Simulation summary

formula, space group, case, expt., functional, remark, result
Ta, Im-3m, "(001) surface, 16.4 Å film", "Ta (Im-3m): mean surface energy = 2.5 J/m² (solid-vapor, at the melting point)", DFT-PBEsol, -, surface energy 2.80 J/m2
W₂MoGe₂Si₄, Cm, -, -, WC, -, density of states within about 0.4 eV of the Fermi level 0.178 states/eV per atom
EuAl₃Ga, I4mm, -, -, PET-OMat-S (machine-learned potential), -, formation energy -0.37 eV/atom
Mg2CdZnO4, Cm, "neutral Zn vacancy (site 1 of 2), 32-atom cell", -, DFT-r2SCAN, -, net spin moment of the cell 2 μB; largest spin moment on one atom 0.331 μB
cubic diamond (carbon), -, -, a = 3.57 Å (diamond), DFT-PBE, -, lattice constant a 3.573 Å
Cu₅SbAsO₁₀, P1, -, -, DFT-PBEsol, -, net magnetic moment 0.18 μB/atom
ordered Sn₀.₅Ge₀.₅, F4̄3m, "(110) slab, H-capped slab of thickness 8.8 Å", -, DFT-PBE, -, surface energy relative to the bulk and H2 molecules 0.413 J/m²
Al₂MnCu, P4/mmm, "(110) slab, 6.0 Å thick film", -, DFT-PBE, -, mean distance to the nearest neighbour 2.577 Å; distance between the film's outermost nuclei 4.138 Å; shortest distance between two atoms 2.563 Å
Pt₃PdGeSi₃, Pm, "gallium substituting for silicon (next to 2 Ge, 1 Pd and 5 Pt), x_Ga = 16.7%", -, DFT-PBEsol, -, lattice constant a 5.616 Å; lattice constant b 3.578 Å; lattice constant c 6.051 Å; mean distance from the doped site to its 8 nearest neighbours 2.664 Å; change in volume per atom 0.448 %
AgInTe2, R3m, "(11-20) surface, 9.3 Å film", -, DFT (LDA), -, ionization energy 5.14 eV
Sn₂Si₄C₃Ge₃, P3m1, "neutral antisite tin on the germanium sublattice (site 2 of 3), pure-element reservoirs, 36-atom supercell", -, PET-OMat-S (machine-learned potential), -, formation energy 1.09 eV
Na₄Br₃F, Pm3̄m, -, -, DFT-PBE, -, volume 24.7 Å³/atom
Ti2C, Fd-3m, -, -, DFT-PBEsol, -, density of states within about 0.4 eV of the Fermi level 0.543 states/eV per atom
LaEuVPO₈, I4̄m2, -, -, PET-OMat-S (machine-learned potential), -, shear modulus (Hill average) 34.33 GPa; Young's modulus (Hill average) 92.03 GPa; elastic constant C11 167.4 GPa; elastic constant C12 25.38 GPa; elastic constant C13 63.46 GPa; elastic constant C33 263.2 GPa
Ta2O5, Cmmm, "N substituting for O (site 1 of 3), 1 in 20", -, SevenNet-l3i5 (machine-learned potential), -, substitution energy 5.07 eV
Li2TaNbO6, Amm2, -, -, DFT-PBE, without LO-TO splitting, highest zone-center phonon frequency 862 cm-1